Simulation summary

| Formula | Symmetry | Case | observed | Functional | Remark | Result |
|---|---|---|---|---|---|---|
| AuSn8Sb | C222 | -1.6% biaxial strain in the (001) plane | - | r2SCAN meta-GGA | doubtful: the k-mesh, or the interpolation on it, may be too coarse | density of states within about 0.2 eV of the Fermi level 0.474 states/eV per atom |
| hcp Ir | P63/mmc | - | Ir (Fm-3m): volume 14.15 Å³/atom (diffraction) | MACE-MPA-0 (machine-learned potential) | - | volume 14 Å³ per atom |
| rhombohedral Al₂Cu₅Pt | R3̄m, rhombohedral | - | - | rev-vdW-DF2 | - | energy of formation -0.3 eV per atom |
| orthorhombic Sn₃SSe₂ | Immm, orthorhombic | - | - | GGA-PBE | - | shear modulus (Hill average) 29.14 GPa; Young's modulus (Hill average) 73.21 GPa; Poisson's ratio (Hill average) 0.256; longitudinal speed of sound in a polycrystal 3.978 km/s; transverse speed of sound in a polycrystal 2.277 km/s; elastic Debye temperature 251.4 K |
| cubic SiGe₃C₄ | P4̄3m, cubic | +1% [001] uniaxial strain | - | SevenNet-0 (machine-learned potential) | - | energy relative to the unstrained cell 0.712 meV/atom; uniaxial stress, positive in tension 1.941 GPa |
| B1 LiCl | - | ε_biax = +2.4% in the (110) plane | - | rSCAN | doubtful | hole mass (harmonic mean over directions) 1.171 m_e |
| InGa3As2Sb2 | P3m1 | +2.4% biaxial strain in the (0001) plane | - | r2SCAN meta-GGA | - | energy relative to the unstrained cell 11.67 meV/atom; mean in-plane stress, positive in tension 2.718 GPa |
| HfSiO4 | F-43m | - | HfSiO4 (amorphous): band gap 6.0 eV | DFT-LDA | - | calculated band gap 4.7 eV |
| orthorhombic Pt₃Cs₂S₂Se₂ | Fmm2, orthorhombic | ε_biax = -1% in the (001) plane | - | GGA-PBEsol | - | lattice constant a 6.444 Å; lattice constant b 10.99 Å; lattice constant c 13.88 Å; density 7.255 g/cm³; mean distance to the nearest neighbour 2.665 Å; shortest distance from Pt to its first shell of neighbours 2.333 Å |
| Ga2PAs | P3m1 | - | - | PBE+D3(BJ) | - | volume 22 Å³ per atom |
| monoclinic Ni₃PdSi₄ | Pm, monoclinic | +1.2% [001] uniaxial strain | - | GFN1-xTB (tight binding) | doubtful: it relaxed to a cell whose proportions differ from the given one's by over 8% | energy relative to the unstrained cell 0.522 meV/atom; uniaxial stress, positive in tension 0.829 GPa |
| L12 InPt₃ | - | - | volume 15.86 Å³/atom (diffraction) | r2SCAN meta-GGA | - | volume 16 Å³ per atom |
| hexagonal VHf₆SiC₄ | P6̄m2, hexagonal | - | - | rSCAN | - | density of states within about 0.4 eV of the Fermi level 0.448 states/eV per atom; spin polarisation near the Fermi level 11.62 %; largest spin moment on one atom 1.804 μB |
| Ba2SrTi3O9 | Amm2 | -2.4% biaxial strain in the (001) plane | - | rigid-ion Morse (force field) | doubtful | energy relative to the unstrained cell 16.61 meV/atom; mean in-plane stress, positive in tension -9.141 GPa |
| tetragonal NiPt₂Os | P4/mmm, tetragonal | - | - | GGA-PBEsol | - | resistivity times mean free path, ρλ (in the basal plane) 4.861 10⁻¹⁶ Ω m²; resistivity times mean free path, ρλ (along c) 5.401 10⁻¹⁶ Ω m²; Poisson's ratio (Hill average) 0.310; longitudinal speed of sound in a polycrystal 5.023 km/s; transverse speed of sound in a polycrystal 2.635 km/s; elastic Debye temperature 367.1 K |
| tetragonal Rh₄GdB₄ | P4₂/nmc, tetragonal | - | - | PBE+U | - | net moment 0.8 μB per atom |
| hexagonal TiTaSe₄ | P6̄m2, hexagonal | - | - | vdW-DF-cx | - | energy of formation -0.9 eV per atom |
| TmMn2B2C | I4/mmm | - | - | SevenNet-l3i5 (machine-learned potential) | doubtful: it relaxed to a cell whose proportions differ from the given one's by over 8% | volume 11 Å³ per atom |
| Heusler AuCuZn2 | Fm-3m | - | volume 14.38 Å³/atom (diffraction) | SevenNet-l3i5 (machine-learned potential) | - | volume 15 Å³ per atom |
| AlB2-type VB₂ | P6/mmm, hexagonal | - | a = 2.998, c = 3.056 Å (C32, V-rich), density 5.1 g/cm³ (AlB2 type, X-ray density) | GGA-PBE | - | lattice constant a 2.997 Å; lattice constant c 3.028 Å; density 5.117 g/cm³; mean distance to the nearest neighbour 1.920 Å; shortest distance from B to its first shell of neighbours 1.730 Å; longest distance from B to its first shell of neighbours 1.730 Å |
| orthorhombic Li₂AgF₃ | Immm, orthorhombic | external pressure of 4.5 GPa | - | GGA-PBEsol | - | hole mass (harmonic mean over directions) 1.324 m_e |
| tetragonal TaScGe₂Te₂ | P4mm, tetragonal | - | - | GGA-PBE | - | calculated band gap 0.0 eV |
| BaCa2PbO | P4/mmm | +1% biaxial strain in the (100) plane | - | SevenNet-0 (machine-learned potential) | - | volume 28 Å³ per atom |
| NbHfS₄ | - | 2D form, in-plane strain: -2%, biaxial | - | WC | - | density of states within about 0.2 eV of the Fermi level 0.347 states/eV per atom |